DFT results

Crystal  Symmetry  System  Functional  Result  experiment
YCo3OsB4  Pc  no spin  r²SCAN  density ρ 8.61 g/cm^3; atomization energy per atom 6.12 eV per atom; DOS at EF 0.532 per eV per atom  -
rhombohedral Ac4NiMn3O12  R-3, #148  -  r2SCAN+U  total magnetic moment per atom 0.65 Bohr magnetons per atom  -
orthorhombic CsBaBr3  Pnma, #62  -  r2SCAN+rVV10  E_form -2.33 eV per atom  -
rhombohedral ThClF3  R-3m, #166  -  HSE06  E_form -3.74 eV per atom  -
orthorhombic NaAgI2  Cmmm, #65  -  r²SCAN  V/N 31.3 A^3/atom  -
LiSr4CuO4(CO3)2  I-42m  -  r²SCAN  E_form -2.35 eV per atom  -
tetragonal LiTaOF4  I-4, #82  -  r2SCAN+rVV10  density ρ 5.21 g/cm^3; E_compound − E_competing phases 11 meV/atom; atomization energy per atom 5.73 eV per atom  -
Ca2BrCl3  P21/m  -  r2SCAN+rVV10  E_form -2.65 eV per atom  -
rhombohedral Li4SrAs2  R-3m, #166  -  DD-r2SCANH with spin-orbit coupling  DD-r²SCANH Eg(min. direct) − Eg(fundamental) 0.71 eV  -
rhombohedral CaNbN2  R-3m, #166  -  r2SCAN+rVV10  total magnetic moment per atom 0.00 Bohr magnetons per atom  -
trigonal CaMgZnN2  P3m1, #156  -  evGW0  theoretical band gap Eg 2.73 eV  CaMgZnN2 (alloy, P-3m1): band gap 2.45 eV (300 K, band-to-band photoluminescence peak)
RbSCN  Cm  -  r²SCAN  theoretical band gap Eg 4.70 eV  -
orthorhombic caesium metaborate  Cmc2_1, #36  -  r²SCAN  density ρ 3.97 g/cm^3; E_compound − E_competing phases 43 meV/atom; atomization energy per atom 5.52 eV per atom  CsBO2 (cubic): density 3.7 g/cm³ (approximate)
α-beryllium dihydride  -  -  r²SCAN  V/N 7.8 A^3/atom  volume 8.09 Å³/atom (diffraction)
monoclinic Ba3MgO4  P2_1/m, #11  -  r²SCAN  total magnetic moment per atom 0.00 Bohr magnetons per atom  -
FeBe2  Fd-3m  -  r²SCAN  V/N 8.7 A^3/atom  FeBe2 (P63/mmc): volume 8.84 Å³/atom (diffraction)